HSE06 predicts that D03 Mg₃Y (Fm3̄m) (remark: doubtful: it includes the strain energy of another functional's geometry) has an E_f of -0.11 eV per atom. HSE06 predicts that SnTaNbO₆ (Cm) (-0.5% biaxial strain in the (001) plane) has a calculated bandgap of 3.38 eV. r2SCAN gives MgRuSi₂O₆ (C2/m) an electron effective mass m* of 2.84 m_e. r2SCAN gives K4OBrI (I4mm) an E_f of -1.64 eV per atom. PBEsol gives Na3Li3TePo2 (Imm2) (+2.25% uniaxial strain along [001]) a calculated smallest direct gap of 1.694 eV. PBEsol gives CuPSe (Pmn2₁) a Debye temperature derived from elastic moduli of 268.1 K. PET-OMat-S+D3(BJ) (machine-learned potential) gives AlS (P6₃/mmc) a wavenumber of the lowest-lying optical phonon at the Brillouin zone centre (negative if imaginary) of 30.63 cm-1. PBEsol gives Li2Ga2SeS3 (C2) a mean electronic dielectric constant ε∞ of 5.293 and a mean long-wavelength refractive index of 2.301. HSE06 predicts that MgAg₂GeSe₄ (I4̄) (+1.6% uniaxial strain along [100]) (remark: without LO-TO splitting) has a top zone-centre optical mode of 279 cm-1. HSE12 gives Sr2CuS3 (Immm) (on the lattice of Ba2CuS3) a wavenumber of the lowest-lying optical phonon at the Brillouin zone centre (negative if imaginary) of 65.53 cm-1. LDA predicts that Mg₂Cd₂ZnTe₅ (I4̄m2) has an E_f of -0.53 eV per atom. r2SCAN predicts that InAl₃As₄ (I4/mmm) has a mean density of states in a window of roughly ±0.2 eV centred on EF of 0.463 states/eV per atom. PBEsol predicts that ZrPtSi (Pnma) has an isotropic shear modulus μ (Hill approximation) of 110.3 GPa, a modulus of elasticity (Hill average) of 279.6 GPa, a ν_VRH of 0.267, a longitudinal sound velocity vl (polycrystalline) of 5.663 km/s, a polycrystalline transverse sound velocity of 3.192 km/s and a Debye temperature derived from elastic moduli of 418.9 K. PBEsol predicts that MgAgSn (P63/mmc) (remark: doubtful) has a mean density of states in a window of roughly ±0.2 eV centred on EF of 0.429 states/eV per atom. PET-OMat-S (machine-learned potential) gives RbNbTe₃ (Cmc2₁) (remark: without LO-TO splitting) a top zone-centre optical mode of 233 cm-1. rVV10 gives TaNb₃Se₈ (R3̄m) an elastic constant C33 of 54.56 GPa, an elastic constant C44 of 5.70 GPa, a maximum zone-centre vibrational frequency of the computational cell of 284.0 cm-1, a ΔH_mix relative to TaSe₂ (R3̄m) and NbSe₂ (R3̄m) of -1.404 meV atom⁻¹ and a ν_VRH of 0.298. optB88-vdW gives In3Ga3Sb4As2 (P3m1) (remark: doubtful: it includes the strain energy of another functional's geometry) an E_f of -0.12 eV per atom. PBEsol gives HfGeO₄ (Pmn2₁) a wavenumber of the lowest-lying optical phonon at the Brillouin zone centre (negative if imaginary) of -52.15 cm-1, a mean electronic dielectric constant ε∞ of 5.372 and a mean long-wavelength refractive index of 2.318. r2SCAN+D3(BJ)-ATM gives FrAgCu₂Se₂ (C2/m) an ε(0) of 6.5. r2SCAN+D3(BJ) gives 1T-HfSe₂ (-0.5% uniaxial strain along [11-20]) an average strain perpendicular to the loading direction of 0.092 %. HSE06 gives AgCuIn₂Se₄ (I4̄) a V/N of 26.5 Å³ per atom. mBEEF gives Hf₃SnO₈ (I4̄2m) (+3.6% biaxial strain in the (001) plane) a strain energy Es of 45.07 meV atom⁻¹ and an average of the two in-plane principal stresses (tension taken as positive) of 17.75 GPa. PBEsol gives Zn₅S₄Se (Cm) an E_f of -0.79 eV per atom. SevenNet-l3i5 (machine-learned potential) predicts that CoAg₃Zn₄ (P4/mmm) (remark: without LO-TO splitting) has a top zone-centre optical mode of 236 cm-1. r2SCAN gives post-perovskite MgSiO₃ a V/N of 8.1 Å³ per atom. As measured, MgSiO3 (Pbca) has a volume of 10.39 Å³/atom (diffraction). LDA predicts that MgHg₂S₃ (Cc) has an electron effective mass m* of 0.08 m_e. r2SCAN+D3(BJ) gives CsK₂P (Fm3̄m) a V/N of 32.3 Å³ per atom. r2SCAN predicts that SrGeNb₂O₈ (C2/m) (-1% biaxial strain in the (001) plane) has a V/N of 14.8 Å³ per atom. WC predicts that wurtzite CdSe (P63mc) (-2.25% uniaxial strain along [11-20], other dimensions held) has a strain energy Es of 3.373 meV atom⁻¹ and a σ (uniaxial, tension positive) of -1.699 GPa. GW (G0W0@r2SCAN) gives Cd₄Hg₂S₃TeSe₂ (Cm) (-1.2% biaxial strain in the (001) plane) a calculated bandgap of 0.67 eV. PBEsol predicts that In₃Al₂NAs₄ (Imm2) (on the lattice of In3Al2NP4) has a mean density of states in a window of roughly ±0.2 eV centred on EF of 0.029 states/eV per atom. r2SCAN gives HfZrO₄ (I4̄m2) (at 7.5 GPa) a wavenumber of the lowest-lying optical phonon at the Brillouin zone centre (negative if imaginary) of 126.0 cm-1, a direction-averaged lattice contribution to the thermal conductivity at 300 K of 11.19 W m⁻¹ K⁻¹, a κ_lat ⊥ c at 300 K of 14.15 W m⁻¹ K⁻¹, a κL along the c axis at 300 K of 5.268 W m⁻¹ K⁻¹ and a lattice thermal conductivity (κxx + κyy + κzz)/3 at 300 K with one isotope per element of 11.25 W m⁻¹ K⁻¹.